First-principles data

Formula; Symmetry; System; Theory; Result; lab value
AlYN2; P3m1, #156; -; PBEsol; "lattice constant a 3.462 Å; lattice constant c 5.433 Å; density 4.237 g/cm³; mean distance to the nearest neighbour 1.978 Å; shortest distance from Al to its first shell of neighbours 1.858 Å; longest distance from Al to its first shell of neighbours 2.056 Å"; -
ZnO; F-43m; +1% biaxial strain in the (111) plane; LDA; volume 12 Å³/atom; unstrained ZnO (P63mc): volume = 11.80 Å³/atom (diffraction)